DFT results

AsCaMoO6 (P312)
functional: DFT (r2SCAN)
volume: 12.4 Å³/atom

Be2CdSe4Zn (I-4)
functional: hybrid DFT (HSE06)
volume: 21.0 Å³/atom

FH3Tl4 (I4/mmm)
functional: DFT (r2SCAN)
volume: 20.0 Å³/atom

CaClLiSe (R3m)
functional: DFT-PBEsol
volume: 29.3 Å³/atom

As2Ga3N2Sb (P3m1)
functional: LAK
remark: doubtful: this method may have relaxed the cell to another structure than the given one
volume: 18.8 Å³/atom

Fe2La2O3S2 (I4/mmm)
functional: r2SCAN+rVV10
volume: 16.0 Å³/atom

RuIrNiAl3 (P4mm)
functional: DFT-PBEsol
volume: 12.8 Å³/atom

cesium hexafluoroosmate(V) (CsOsF6) (R-3m)
functional: vdW-DF-C09
volume: 17.3 Å³/atom

C2Ga4SSe (I-4)
functional: hybrid DFT (HSE06)
volume: 16.4 Å³/atom

Al2Tl2TeSe3 (P3m1)
functional: HSEsol
volume: 24.3 Å³/atom

Ge2PbSi8Sn (P1), +1.2% (010) biaxial strain
functional: hybrid DFT (HSE06)
volume: 23.3 Å³/atom

CuY2Zn (P4/mmm)
functional: hybrid DFT (HSE06)
volume: 22.2 Å³/atom

GaHfPd (P-6m2)
functional: DFT-PBEsol
volume: 16.5 Å³/atom
experiment: GaHfPd (P-62c): volume 16.99 Å³/atom (293 K, diffraction)

Au5Rh3Ti4 (C2/m)
functional: PET-OMat-S (machine-learned potential)
volume: 16.1 Å³/atom

Hg2PtZn3 (P4/mmm)
functional: r2SCAN+SOC
volume: 16.9 Å³/atom

Cl2HgO2SnSr (Cm)
functional: DFT (r2SCAN)
volume: 21.6 Å³/atom

Al3GaN3P (Pm)
functional: DFT-PBEsol
volume: 12.6 Å³/atom

silver aluminium telluride (AgAlTe2) (P-4m2)
functional: DFT (r2SCAN)
volume: 30.7 Å³/atom
experiment: AgAlTe2 (I-42d): volume 29.31 Å³/atom (diffraction)

Ge2NiPtSi2 (R-3m), [0001] axis strained uniaxially by +1.2%
functional: MACE-MPA-0 (machine-learned potential)
volume: 16.3 Å³/atom

rock-salt ZrC (Fm-3m), -3% biaxial strain in the (110) plane
functional: MS2
volume: 12.4 Å³/atom
experiment: unstrained ZrC (Fm-3m): volume 12.98 Å³/atom (298 K, diffraction)

AsHfP (P4/nmm)
functional: TM
volume: 16.9 Å³/atom

NZn2 (Pnnm)
functional: HSEsol
volume: 12.0 Å³/atom

HfV10Zr (C2/m)
functional: r2SCAN+SOC
volume: 14.8 Å³/atom

AgInSn (P2/m)
functional: DFT-PBEsol
volume: 22.5 Å³/atom

K2Na2SSe (P4mm)
functional: r2SCAN+SOC
volume: 27.3 Å³/atom

Rb4SSe (P4/mmm)
functional: DFT (r2SCAN)
volume: 41.3 Å³/atom

BaBrClH (Pm)
functional: optB88-vdW
volume: 27.6 Å³/atom

MoNb2Ti (F-43m)
functional: MS-PBEl
volume: 16.8 Å³/atom

GaCl2I (C2/m)
functional: HSE06+D3
volume: 37.0 Å³/atom

IrPt2Al2 (P-3m1)
functional: hybrid DFT (HSE06)
volume: 15.0 Å³/atom

Cl5CrK2O (Cm)
functional: hybrid DFT (HSE06)
volume: 28.0 Å³/atom

CSi5 (P3m1)
functional: PET-MAD-S 1.6 (machine-learned potential)
volume: 16.7 Å³/atom